When unstrained VF2 (rutile, P42/mnm) is measured, a = 4.8, c = 3.24 Å (X-ray diffraction). When unstrained VF2 (tetragonal, P42/mnm) is measured, the density is 3960 kg/m³.
Q: What does PBEsol give for VF2 [P42/mnm] (+1% biaxial strain in the (001) plane)?
A: The unit-cell parameter a is 4.780 Å, the unit-cell edge length c is 3.220 Å, the ρ is 4.014 g/cm³, the average nearest-neighbor distance is 2.068 Å, the shortest V–neighbor distance in the first coordination shell is 2.068 Å and the longest V–neighbour distance in the first coordination sphere is 2.077 Å.

Task: estimate the r²SCAN result for the platinum palladium silicide PtPdSi2 [Pmc21] (+2% uniaxial strain along [001]).
Answer: unit-cell parameter a 3.505 Å, lattice parameter b 6.021 Å, unit-cell edge length c 5.713 Å, ρ 9.853 g/cm³, average nearest-neighbor distance 2.433 Å and shortest Pd–neighbor distance in the first coordination shell 2.441 Å

Q: What does PBEsol give for TiHf2C2N [I4mm] (-4.5% uniaxial strain along [110])?
A: The unit-cell parameter a is 3.107 Å, the unit-cell edge length c is 13.60 Å, the ρ is 11.22 g/cm³, the average nearest-neighbor distance is 2.137 Å, the shortest N–neighbor distance in the first coordination shell is 2.137 Å and the longest N–neighbour distance in the first coordination sphere is 2.352 Å.

Q: What does PBE give for Ti2CN [R-3m] (-1.2% uniaxial strain along [1-100])?
A: The unit-cell parameter a is 3.007 Å, the unit-cell edge length c is 14.93 Å, the ρ is 5.152 g/cm³, the average nearest-neighbor distance is 2.129 Å, the shortest Ti–neighbor distance in the first coordination shell is 2.127 Å and the longest Ti–neighbour distance in the first coordination sphere is 2.153 Å.

Task: estimate the PBE+D3(BJ) result for ordered Bi2S1.5Te1.5 [Cm] (+1.6% biaxial strain in the (100) plane).
Answer: unit-cell parameter a 19.06 Å, lattice parameter b 4.262 Å, unit-cell edge length c 7.364 Å, ρ 7.364 g/cm³, average nearest-neighbor distance 2.936 Å and shortest Bi–neighbor distance in the first coordination shell 2.767 Å

Q: What does PBE give for Ta2Nb2CN3 [P4/mmm] (at 8 GPa)?
A: The unit-cell parameter a is 4.401 Å, the unit-cell edge length c is 4.396 Å, the ρ is 11.73 g/cm³ and the average nearest-neighbor distance is 2.198 Å.

Task: estimate the PBE+D3(BJ) result for ordered W0.25Mo0.75SSe [Pm].
Answer: unit-cell parameter a 5.558 Å, lattice parameter b 3.213 Å, unit-cell edge length c 12.50 Å, ρ 6.816 g/cm³, average nearest-neighbor distance 2.442 Å and β (conventional cell) 90.89 degrees

Q: What does PBEsol give for B3PSb2 [P3m1]?
A: The unit-cell parameter a is 3.544 Å, the unit-cell edge length c is 8.700 Å, the ρ is 5.385 g/cm³, the average nearest-neighbor distance is 2.101 Å, the shortest B–neighbor distance in the first coordination shell is 1.932 Å and the longest B–neighbour distance in the first coordination sphere is 2.285 Å.

Task: estimate the PBEsol result for ordered Ge0.375Si0.625 [Pmm2] (+1.5% biaxial strain in the (001) plane).
Answer: unit-cell parameter a 3.969 Å, lattice parameter b 7.935 Å, unit-cell edge length c 5.456 Å, ρ 3.462 g/cm³, average nearest-neighbor distance 2.394 Å and shortest Ge–neighbor distance in the first coordination shell 2.414 Å

In experiments on SrNbO3 (Pm-3m), a = 4.02 Å (cubic perovskite).
Task: estimate the PBE result for cubic perovskite SrNbO3 [Pm-3m].
Answer: unit-cell parameter a 4.062 Å, ρ 5.663 g/cm³ and average nearest-neighbor distance 2.199 Å

Q: What does PBE give for CdZnTe2 [P3m1] (-3% uniaxial strain along [11-20])?
A: The unit-cell parameter a is 4.517 Å, the unit-cell edge length c is 7.496 Å, the ρ is 5.548 g/cm³, the average nearest-neighbor distance is 2.718 Å, the shortest Te–neighbor distance in the first coordination shell is 2.677 Å and the longest Te–neighbour distance in the first coordination sphere is 2.851 Å.

Q: What does PBE give for CdGeN2 [R3m] (-1% biaxial strain in the (0001) plane)?
A: The unit-cell parameter a is 3.316 Å, the unit-cell edge length c is 17.51 Å, the ρ is 6.365 g/cm³, the average nearest-neighbor distance is 1.940 Å, the shortest N–neighbor distance in the first coordination shell is 1.767 Å and the longest N–neighbour distance in the first coordination sphere is 2.306 Å.

Task: estimate the PBE result for the scandium indium nitride Sc2InN3 [P-3m1].
Answer: unit-cell parameter a 3.246 Å, unit-cell edge length c 15.82 Å, ρ 5.677 g/cm³, average nearest-neighbor distance 2.282 Å, shortest N–neighbor distance in the first coordination shell 2.252 Å and longest N–neighbour distance in the first coordination sphere 2.332 Å

Task: estimate the PBE+U result for the potassium chromium vanadium oxide KCr4V3O12 [R-3].
Answer: unit-cell parameter a 10.94 Å and unit-cell edge length c 6.120 Å

Q: What does PBE give for CuIn2GeO6 [P-6m2] (at 16 GPa) (remark: doubtful)?
A: The unit-cell parameter a is 3.370 Å and the avg. NN distance at the Cu site (3 neighbors) is 1.939 Å.

Task: estimate the PBE+U result for the rubidium sodium vanadium oxide Rb3NaV2O7 [C2221].
Answer: unit-cell parameter a 6.586 Å, lattice parameter b 10.50 Å and unit-cell edge length c 14.80 Å